HfTaNbC3 (I4mm) / LDA / mean density of states in a window of roughly ±0.2 eV centred on E_F: 0.306 states/eV per atom
HfZrGe2O8 (I-4, No. 82), (001)-plane biaxial strain: -1% / r2SCAN (remark: doubtful) / hole effective mass m_h* harmonically averaged over directions: 1.452 m0
rhombohedral Sb, (11-20)-plane biaxial strain: +0.75% / PBE / volume: 32.4 Å3/atom; vs experiment: unstrained Sb (R-3m): volume 29.99 Å³/atom (78 K, diffraction)
MnCoAsCl (P3m1, No. 156), P = 4 GPa / PBEsol (remark: doubtful) / c-axis length: 5.953 Å